## B1 aluminum nitride
SCAN results
remark: doubtful: it includes the strain energy of another functional's geometry
ΔHf: -1.55 eV per atom
experiment: AlN (hexagonal, P63mc): formation enthalpy = -318 kJ/mol (298 K)

## orthorhombic palladium monosilicide
GGA-PBEsol results
lattice parameter along the a axis: 5.544 Å
b-axis length: 3.451 Å
c-axis length: 6.075 Å
experiment: a = 5.617, b = 3.391, c = 6.153 Å (diffraction, on the paper's own axes)

## HfGeSi4N8 (space group Pm)
MACE-MPA-0+D3(BJ) (machine-learned potential) results
highest zone-center phonon frequency of the computed cell: 991.5 cm⁻¹

## In2CTe (space group R3m), (11-20) surface, 7.9 Å film
DFT-LDA results
electron affinity: 4.45 eV

## TiNbCN (space group P3m1)
PET-OMAD-S (machine-learned potential) results
ΔHf: -0.87 eV per atom

## cubic WSBr(001) (space group No. 216), t_film = 10.1 Å
HSE06@PBE results
ionization potential (IP): 4.87 eV

## monoclinic BiSbSeTe2 (space group No. 6), nanosheet, 2L
DFT-LDA results
theoretical direct band gap: 0.476 eV

## orthorhombic TaNbAsP(010) (space group No. 44), t_film = 6.8 Å
GGA-PBE results
vacuum work function: 4.66 eV

## Al4Sb3N (space group P-43m)
MACE-MPA-0 (machine-learned potential) results
mean atomic volume: 23.4 Å^3/atom

## TiSnSi2O8 (space group Pm)
PBE+U results
electron band mass: 0.88 m0

## Cd2ZnSeTe2 (space group Imm2), (010) surface, 10.9 Å film
GGA-PBE results
theoretical Eg: 1.24 eV

## Hf3TiS8 (space group P2/m), neutral Ti interstitial, 24-atom cell, from the pure elements
r²SCAN+D3(BJ) results
remark: doubtful
ΔEf: -2.10 eV

## cubic LiZn(001) (space group No. 227), t_film = 4.5 Å
DFT-LDA results
near-Fermi-level density of states (DOS, window half-width ≈ 0.2 eV): 0.408 states/eV per atom

## SnCSi6 (space group R3m), (11-20) surface, 3.8 Å film
PET-OMat-S (machine-learned potential) results
surface energy per unit area: 0.81 J m⁻²

## hexagonal CoNi(11-20) (space group No. 187), t_film = 4.9 Å
GGA-PBEsol results
vacuum work function: 4.58 eV

## B19 MgCd(110), t_film = 5.5 Å
GGA-PBE results
remark: doubtful
near-Fermi-level density of states (DOS, window half-width ≈ 0.2 eV): 0.418 states/eV per atom

## alpha-tin monoxide, neutral tin vacancy (V_Sn), -0.75% biaxial (001) strain, 32-atom supercell, O-rich conditions
vdW-DF results
remark: doubtful: it includes the strain energy of another functional's geometry
ΔEf: -0.42 eV

## monoclinic arsenic triselenide (space group No. 12), nanosheet, 3L
PBEsol+D3 results
ionization potential (IP): 4.98 eV

## tetragonal Ga2AlPAs2(100) (space group No. 119), t_film = 7.9 Å
GGA-PBEsol results
ionization potential (IP): 5.20 eV

## tetragonal lanthanum copper oxyselenide(100) (space group No. 129), t_film = 4.0 Å
GGA-PBEsol results
electron affinity: 2.89 eV

## rhombohedral nickel carbide(10-10), t_film = 3.9 Å
GGA-PBEsol results
near-Fermi-level density of states (DOS, window half-width ≈ 0.2 eV): 1.110 states/eV per atom

## Fe3Co4Ni5 (space group Pmmm), Ga substituting for Ni (site 3 of 3), 10% Ga
GGA-PBE results
near-Fermi-level density of states (DOS, window half-width ≈ 0.4 eV): 0.898 states/eV per atom
spin polarization near the Fermi level: -51.79 %
total magnetic moment per cell: 33.8 μB
highest spin magnetic moment among all atomic sites: 2.722 μB

## trigonal SnSiO4 (space group No. 150)
rSCAN results
remark: doubtful: it includes the strain energy of another functional's geometry
ΔHf: -2.23 eV per atom

## 2H-molybdenum ditelluride (space group No. 194), ε_biaxial = -2%, strain plane (0001)
HSE06@PBE results
theoretical largest energy gap near the Fermi level: 1.105 eV
theoretical E_LUMO − E_HOMO: 1.105 eV
experiment: unstrained MoTe2 (2H, P63/mmc): band gap = 1.0 eV (indirect, bulk)

## monoclinic Nb2Mo2Se5Te3 (space group No. 6)
PBE+D3(BJ) results
lattice parameter along the a axis: 5.944 Å
b-axis length: 3.422 Å
c-axis length: 13.03 Å

## tetragonal Zn2SeTe (space group No. 115)
Stillinger-Weber (force field) results
mean atomic volume: 25.6 Å^3/atom

## MgZn3Te4 (space group P-43m), neutral H interstitial, 32-atom cell, from the pure elements
MACE-MPA-0 (machine-learned potential) results
ΔEf: 1.25 eV

## monoclinic Sc2InN3(100) (space group No. 12), t_film = 4.7 Å
PET-OMat-S (machine-learned potential) results
surface energy per unit area: 2.16 J m⁻²

## hexagonal NaBi3 (space group No. 194)
GGA-PBEsol results
mean atomic volume: 29.3 Å^3/atom

## trigonal Ba2TiNbS6 (space group No. 164)
GGA-PBEsol results
remark: doubtful: the cell and its end members may not have kept one structure
E_mix (ref. BaTiS3 and BaNbS3, both P63/mmc): -20.51 meV per atom

## hexagonal Al4P2S3 (space group No. 187)
PET-MAD-S 1.6 (machine-learned potential) results
second-order elastic constant C44: 14.71 GPa

## monoclinic ScGa2AlO6 (space group No. 8), neutral gallium vacancy (V_Ga) (site 2 of 2), 30-site supercell
r2SCAN meta-GGA results
total magnetic moment per cell: 3 μB
highest spin magnetic moment among all atomic sites: 0.443 μB